formula & space group & case & experiment & method & remark & result \\
\hline
Pb3ZrSn2O9 & Pmm2 & - & - & PBEsol & - & ΔE$_{f}$ -1.80 eV atom⁻¹ \\
AgScPBr & R3m & - & - & PBE & - & crystallographic density D$_{x}$ 4.507 g/cm^3; average nearest-neighbour interatomic distance 2.619 Å; length of lattice vector a 4.015 Å; c 20.88 Å; mean distance between the silver site and the 6 closest atoms 2.798 Å \\
Ta$_{2}$WGe$_{6}$ & C222 & on the lattice of V2WGe6 & - & PBE & - & average nearest-neighbour interatomic distance 2.611 Å; mean distance between the tantalum site and the 10 closest atoms 2.734 Å \\
AgHfS$_{2}$ & R3m & - & - & r2SCAN & - & calculated band-gap energy 0.00 eV \\
Cu$_{2}$Cd$_{3}$P$_{10}$ & R3m & +1% uniaxial strain along [1-100] & - & PBE & doubtful & electron effective mass m* 0.23 mₑ \\
TaNb$_{4}$N$_{5}$ & Cm & - & - & r2SCAN & - & smallest first-neighbour distance of nitrogen 2.215 Å; longest N bond length in the first coordination shell 2.246 Å \\
SnO$_{2}$ & P4$_{2}$/nmc & - & SnO2 (P42/mnm): band gap 3.6 eV (bulk) & LDA & - & calculated direct gap E$_{g}$,dir 0.782 eV \\
Cd$_{2}$Bi$_{2}$S$_{4}$IBr & Cm & +1.2% biaxial strain in the (001) plane & - & PET-OMAD-S (machine-learned potential) & - & E(ε) − E(0) 1.411 meV/atom; avg. in-plane stress (+ = tension) 0.745 GPa \\
Hf5CN4 & I4/m & - & - & LDA & - & V/N 11.3 A^3/atom \\
Sr3P2As4I4 & P3m1 & - & - & AM05 & - & calculated band-gap energy 0.00 eV \\
Sr2SnTiO6 & I4/m & - & - & LDA & doubtful: it includes the strain energy of another functional's geometry & ΔE$_{f}$ -3.06 eV atom⁻¹ \\
Y2Si3N4O3 & P-421m & - & - & MACE-MPA-0 (machine-learned potential) & - & G$_{VRH}$ 92.96 GPa; Hill-averaged Young's modulus 235.3 GPa; second-order elastic constant C$_{11}$ 307.7 GPa; second-order elastic constant C$_{12}$ 121.5 GPa; second-order elastic constant C$_{13}$ 91.06 GPa; second-order elastic constant C$_{33}$ 287.4 GPa \\
CoNiAl$_{2}$ & P4/mmm & -3.6% biaxial strain in the (110) plane & - & PBE & - & avg. Fermi velocity v$_{F}$ 4.489 10⁵ m/s; maximum local spin moment 0.000 μ_B; avg. in-plane stress (+ = tension) -2.271 GPa \\
BaMgS$_{2}$ & R$\bar{3}$m & - & - & HSE06@PBE & - & calculated band-gap energy 2.94 eV \\
Sn$_{4}$Se$_{5}$S$_{3}$ & Cm & +1% uniaxial strain along [100] & - & PET-OMat-S+D3(BJ) (machine-learned potential) & - & E(ε) − E(0) 0.510 meV/atom; uniaxial stress (tension positive) 0.649 GPa \\
MoSn3S8 & R-3m & - & - & r2SCAN & - & V/N 23.3 A^3/atom \\
NbSi & Cmmm & on the lattice of ZrSi & - & SCAN & - & N(E) within ~0.2 eV of E$_{F}$ 0.584 states/eV per atom \\
CdZnS$_{2}$ & Pm & +0.75% biaxial strain in the (001) plane & - & PBEsol & - & reciprocal of the direction-averaged inverse hole effective mass 0.339 mₑ; E(ε) − E(0) 0.746 meV/atom; avg. in-plane stress (+ = tension) 0.884 GPa \\
BaTe & Fm-3m & on the lattice of EuTe & unstrained BaTe (NaCl type, Fm-3m): bulk modulus 30.5 GPa (mean cation polyhedral modulus, equals crystal's by symmetry) & PBE & - & B$_{0}$ 76 GPa \\
Sb$_{2}$Se$_{2}$Te & R$\bar{3}$m & +2% biaxial strain in the (0001) plane & unstrained Sb2Se2Te (R3m): volume 28.79 Å³/atom (diffraction) & LDA & - & V/N 27.3 A^3/atom \\
Ga$_{3}$Al$_{3}$NP$_{5}$ & Pmm2 & - & - & GFN1-xTB (tight binding) & - & B$_{0}$ 72 GPa \\
SnTiWTe$_{6}$ & Cm & - & - & PET-OMat-S (machine-learned potential) & - & lowest ω$_{opt}$(Γ) (< 0 if imaginary) 40.29 1/cm \\
Fe$_{2}$CoNi & Cm & at 10 GPa & - & PBE & - & longest Ni bond length in the first coordination shell 2.543 Å; volume change -4.669 % \\
HfTiC & R3m & +1% biaxial strain in the (0001) plane & - & PBE & - & N(E) within ~0.2 eV of E$_{F}$ 0.618 states/eV per atom; avg. Fermi velocity v$_{F}$ 3.158 10⁵ m/s; E(ε) − E(0) 3.017 meV/atom; avg. in-plane stress (+ = tension) 3.311 GPa \\
NiPt & P-6m2 & +2.4% uniaxial strain along [0001] & - & vdW-DF-C09 & - & V/N 13.3 A^3/atom \\
CuInW$_{2}$O$_{8}$ & P2 & - & - & GW (G0W0 from PBEsol) & - & calculated band-gap energy 1.17 eV \\
RbAlO$_{2}$ & Fd$\bar{3}$m & - & volume 15.47 Å³/atom (diffraction) & WC & - & V/N 16.3 A^3/atom \\
1T-CrSe$_{2}$ & - & - & a = 3.399, c = 5.915 Å (octahedral coordination) & rev-vdW-DF2 & - & length of lattice vector a 3.487 Å; c 5.631 Å; crystallographic density D$_{x}$ 5.878 g/cm^3; average nearest-neighbour interatomic distance 2.479 Å; smallest first-neighbour distance of selenium 2.479 Å; longest Se bond length in the first coordination shell 2.479 Å \\
zinc-blende InP & F-43m & +2.4% biaxial strain in the (110) plane & unstrained InP (F-43m): band gap 1.34 eV (298 K) & HSE06 & - & calculated band-gap energy 0.71 eV \\
Nb$_{4}$SiCN$_{2}$ & C2/m & +4.5% biaxial strain in the (001) plane & - & LDA & - & V/N 13.6 A^3/atom \\
K$_{6}$BiSbO$_{8}$ & P2 & - & - & PBEsol & doubtful & reciprocal of the direction-averaged inverse hole effective mass 4.275 mₑ \\
Ru2CoPtSi8 & P4mm & - & - & MACE-MPA-0 (machine-learned potential) & - & second-order elastic constant C$_{44}$ 61.00 GPa \\